Calculated properties

crystal, symmetry, method, result, experiment
strontium uranate, R-3m, r²SCAN, calculated smallest direct gap 2.62 eV, -
ordered PdBr0.5Cl1.5, P1, HSE, calculated smallest direct gap 2.24 eV, -
Ba2CdTe3, Pnma, r2SCAN+rVV10, calculated smallest direct gap 1.79 eV, -
Na2H(OH), P21/m, HSE, calculated smallest direct gap 5.15 eV, -
NaSrAlWO6, F-43m, HSE, calculated smallest direct gap 4.00 eV, -
BaHgTe2, I41/amd, HSE, calculated smallest direct gap 1.99 eV, -
PbF2, Fm-3m, HSE, calculated smallest direct gap 5.86 eV, band gap = 5.0 eV (cubic)
HgCdI4, P-4m2, HSE, calculated smallest direct gap 2.40 eV; calculated SOC-corrected band gap 2.06 eV, -
LaBiO2Te, I4mm, HSE, calculated smallest direct gap 1.87 eV, -
Pb2HfO4, P2_1/c, HSE, calculated smallest direct gap 3.78 eV, -
InPS4, I-4, r²SCAN, calculated smallest direct gap 2.92 eV, band gap = 3.44 eV
Ba2HOBr, Cmme, HSE, calculated smallest direct gap 4.83 eV, -
LiPaN2, I4_1/amd, HSE, calculated smallest direct gap 2.93 eV, -
NaLiSb2O6, R3, r²SCAN, calculated smallest direct gap 2.34 eV, -
trigonal yttrium oxysulfide, -, HSE, calculated smallest direct gap 4.40 eV, -
AgAsS, Pnma, HSE, calculated smallest direct gap 0.75 eV, -